Computed values

With r2SCAN meta-GGA, we obtain for orthorhombic Sr2AsF in Pmmn a magnetic moment per atom of 0.0 Bohr magnetons per atom.
With r2SCAN meta-GGA, we obtain for orthorhombic BaYCuTe3 in Cmcm a cell volume per atom of 32 A^3/atom. In the lab, BaYCuTe3 (Cmcm) shows a volume of 30.44 Å³/atom (diffraction).
Calculations on orthorhombic VO2 in Pnma with DFT (PBE) yield a cell volume per atom of 13 A^3/atom. When it is measured, the volume is 11.21 Å³/atom (diffraction).
Calculations on monoclinic Li11Fe4N8 in C2 with r2SCAN meta-GGA yield an E_form of -0.5 eV atom⁻¹.